First-principles data

Li₃TaO₄ (I4̄3m)
functional: DD-RSH-CAM
calculated band gap: 7.6 eV
experiment: Li3TaO4 (alloy, Fm-3m): band gap 4.65 eV

ordered CdS₀.₇₅Se₀.₂₅ (Pm), sheared by +3% between the [100] and [001] axes
functional: r2SCAN
calculated band gap: 1.4 eV

Zn₂SnSe₄ (I4̄)
functional: r2SCAN
calculated band gap: 1.3 eV

B2 HfRu (Pm3̄m)
functional: BLYP
calculated band gap: 0.0 eV

CaLa₂Se₃ (P3̄m1)
functional: BLYP
calculated band gap: 0.0 eV

SiO2 (P21/c), -1.5% biaxial strain in the (100) plane
functional: HSE06
calculated band gap: 7.4 eV
experiment: unstrained SiO2 (α-quartz, P3121): band gap 8.9 eV

Fe5Co2Ni5 (C2/m), +2.25% shear strain between [010] and [001]
functional: PBEsol
calculated band gap: 0.0 eV

C₁₂H₃₀I₄N₂ (C2/m), under an applied pressure of 1.5 GPa
functional: HSE06
calculated band gap: 2.8 eV

Ca₂Au₅Al₂ (P4/mmm), under biaxial strain of +0.5% in the (100) plane
functional: SG4
calculated band gap: 0.0 eV

K₂LiScBr₆ (I4/m), under biaxial strain of -0.75% in the (001) plane
functional: r2SCAN0
calculated band gap: 5.6 eV

C₄N₄O₄Si (P2₁/c)
functional: r2SCAN
calculated band gap: 6.3 eV

Ti₃Te (Pm3̄n), +2% strain along [001], no Poisson relaxation
functional: HSE06
calculated band gap: 0.0 eV

La₅AgS₈ (I4̄), biaxially strained by +1.6% in the (100) plane, cell otherwise fixed
functional: r2SCAN0
calculated band gap: 3.4 eV

NdScAs (I4/mmm)
functional: HSE06
calculated band gap: 0.0 eV

Sr2AlTaO6 (P4/mmm), P4/mmm order with 33% unlike pairs
functional: HSE06
calculated band gap: 2.5 eV

Ba₂Cu₂Cd₂Te₅ (P1̄)
functional: HSE06
calculated band gap: 1.6 eV

TaN (P-62m), +2.4% shear strain between [1-100] and [11-20]
functional: PBEsol
calculated band gap: 0.0 eV
experiment: unstrained TaN (ε, hexagonal, P-62m): band gap 0 eV (a metal, no gap)

NiAl (P2₁3)
functional: HISS+SOC
calculated band gap: 0.0 eV
experiment: NiAl (CsCl structure, Pm-3m): band gap 0 eV (metallic, no gap)

Hg3ZnS4 (P-43m), P-43m order
functional: PBEsol
calculated band gap: 0.0 eV

alpha-Ti₃C₂Si, sheared by +1.5% between the [112̄0] and [0001] axes
functional: HSE06
calculated band gap: 0.0 eV
experiment: unstrained Ti3C2Si (P63/mmc): band gap 0 eV (a metal, no gap)

Y₅HfN₆ (C2/m), under an applied pressure of 15 GPa
functional: HSE06
calculated band gap: 0.0 eV

Hg₂Sn₂P₃Sb (C2)
functional: PBEsol
calculated band gap: 0.0 eV

Mg₂TiPN₄ (Fmm2)
functional: MS-B86bl
calculated band gap: 0.7 eV

SnGe₅Se₅Te (P2/m), under an applied pressure of 3 GPa
functional: HSE06
calculated band gap: 0.0 eV

Cd₄Sn₃Se₂Te₅ (R3m)
functional: r2SCAN
calculated band gap: 0.0 eV

Pd₂AuBi₄ (R3̄m)
functional: mBEEF
calculated band gap: 0.0 eV

Li2FeGeSe4 (Pmn21)
functional: HSE06
calculated band gap: 1.9 eV

KS (P6̄2m)
functional: rSCAN
calculated band gap: 1.7 eV

MoRu₂ (C2/m), ε_[100] = +3%, uniaxial
functional: r2SCAN
calculated band gap: 0.0 eV

MgNiGaO₄ (Imma), under biaxial strain of +1% in the (100) plane
functional: BEEF-vdW
calculated band gap: 0.0 eV

TiFe₂In (P4/mmm), uudd state
functional: HSE06
calculated band gap: 0.0 eV

Sb₃GaS₄Te₂ (Cm)
functional: LDA
calculated band gap: 0.0 eV